Simulation summary

Al3AsPSb (space group Cm, monoclinic); PBE+D4; average volume per atom 23.8 A^3/atom
MgCr2O4 (space group Cmc21), -1% uniaxial strain along [001]; PBE; average volume per atom 9.5 A^3/atom; vs experiment: unstrained MgCr2O4 (Fd-3m): volume = 10.32 Å³/atom (293 K, diffraction)
Al3P2Sb (space group P3m1, trigonal); PBEsol; average volume per atom 23.2 A^3/atom
anatase IrO2 (space group I4_1/amd, tetragonal); r²SCAN; average volume per atom 12.3 A^3/atom; vs experiment: IrO2 (P42/mnm): volume = 10.68 Å³/atom (diffraction)
AlCLa3 (space group Pm-3m, cubic), +1.5% biaxial strain in the (001) plane; PET-MAD-S 1.6 (machine-learned potential); average volume per atom 28.3 A^3/atom
AsCd2O7V (space group C2/m, monoclinic); LDA; average volume per atom 13.5 A^3/atom
YSi2 (space group P6/mmm); LDA; average volume per atom 18.1 A^3/atom; vs experiment: volume = 17.53 Å³/atom (diffraction)
ordered WS1.25Se0.75 (space group P3m1, trigonal); MACE-MPA-0+D3(BJ) (machine-learned potential); average volume per atom 18.7 A^3/atom
Cl2NbS2 (space group C2/m, monoclinic), -1.6% uniaxial strain along [100]; LDA; average volume per atom 19.9 A^3/atom; vs experiment: unstrained Cl2NbS2 (C2/m): volume = 21.75 Å³/atom (diffraction)
Co2Ta (space group Fd-3m, cubic); PET-OMat-S (machine-learned potential); average volume per atom 12.6 A^3/atom; vs experiment: volume = 12.59 Å³/atom (diffraction)
Ge2Ni3SiTa3 (space group P-6, hexagonal); PBE; average volume per atom 14.2 A^3/atom
O6Sr2TiZr (space group P4/mmm, tetragonal), at 3 GPa; PET-OMAD-S (machine-learned potential); average volume per atom 12.7 A^3/atom